BaCr2O4 [P2_1/m]
functional: r²SCAN+U
maximum atomic magnetic moment μ_max: 2.42 Bohr magnetons
saturation magnetisation μ_0M_s: 0.00 T
energy of the lowest non-ferromagnetic order relative to the ferromagnetic state: -21 meV per magnetic atom

LiCo7 [Im-3m]
functional: DFT (r2SCAN)
mean atomic volume: 10.9 Å3/atom

BeP2O4F4 [I-4]
functional: r²SCAN+rVV10
net spin moment: 0.00 μB/atom

TlAuSe [Pmma]
functional: DFT (PBEsol)
ρ: 9.32 g cm⁻³
density of states at the Fermi level: 0.11 per eV per atom

Ca3CrN3 [Cmcm]
functional: DFT (PBE)
computed VBM–CBM gap: 0.00 eV

Mg2Ge3O6(OH)4 [P1]
functional: DFT (r2SCAN)
rigidity modulus: 102 GPa
elastic modulus (E): 249 GPa

Re3S2Br2Cl3 [C2/m]
functional: DFT (PBE)
computed VBM–CBM gap: 2.10 eV

LaTiF7 [Pmmn]
functional: r²SCAN+rVV10
mean atomic volume: 12.6 Å3/atom

Cr2VO4(AsO4) [Amm2]
functional: DFT (r2SCAN)
formation energy per atom: -2.13 eV per atom

LaGa2 [P6/mmm]
functional: PBEsol, harmonic
lowest Γ-point optical phonon frequency (PBEsol, negative if imaginary): 56 cm-1
highest Γ-point phonon frequency without LO-TO splitting (PBEsol): 246 cm-1
lowest phonon frequency at cell-doubling q-points (PBEsol, negative if imaginary): -16 cm-1
GGA-PBEsol frequency of the leading phonon instability (negative, 0 if absent): -16 cm-1
maximum phonon frequency (PBEsol): 249 cm-1

LiAlSeBr2 [C222_1], gap: HSE06, wavelength: 589, thickness: 500
functional: an independent-particle absorption spectrum (r²SCAN, shifted to HSE06's gap)
Abbe number Vd: 27.8

ScPtZn [Cmcm]
functional: DFT (PBE)
ρ: 9.68 g cm⁻³
energy above the convex hull of competing phases: -87 meV/atom
cohesive energy per atom: 4.53 eV per atom
density of states at the Fermi level: 0.48 per eV per atom

Mg2MnO3 [P-3m1]
functional: r²SCANh
computed VBM–CBM gap: 3.70 eV

Cu3Tc4O12 [Im-3], spin-unpolarized
functional: DFT (r2SCAN)
ρ: 6.49 g cm⁻³
cohesive energy per atom: 5.04 eV per atom
density of states at the Fermi level: 0.536 per eV per atom

FeAsO4 [Cmcm]
functional: r²SCAN+U
maximum atomic magnetic moment μ_max: 3.97 Bohr magnetons
saturation magnetisation μ_0M_s: 0.00 T
energy of the lowest non-ferromagnetic order relative to the ferromagnetic state: -27 meV per magnetic atom
lab value: FeAsO4 (P21/c): ordered moment = 4.01 μB (for Fe, 4.2 K, time-of-flight neutron powder diffraction)

K2CoVO5 [P21]
functional: r²SCAN+U
mean atomic volume: 18.0 Å3/atom